Computed values

| Compound | Space group | System | experimental value | Theory | Result |
|---|---|---|---|---|---|
| ordered In₀.₅Ga₀.₅Se | P6₃mc | - | - | r2SCAN+rVV10 | theoretical bandgap energy 0.9 eV |
| WReSe₄ | P-6m2 | - | - | optB88-vdW | elastic modulus C33 49.08 GPa; elastic modulus C44 13.94 GPa; ν (Hill average) 0.268 |
| Ti₃C₂ MXene | P6₃/mmc | - | - | MACE-MPA-0 (machine-learned potential) | ΔE_f -0.7 eV/atom |
| NiAs-type TiS | - | +0.5% [0001] uniaxial strain | unstrained TiS (P63/mmc): volume = 15.18 Å³/atom (diffraction) | PET-OMAD-S (machine-learned potential) | volume per atom 14 Å3/atom |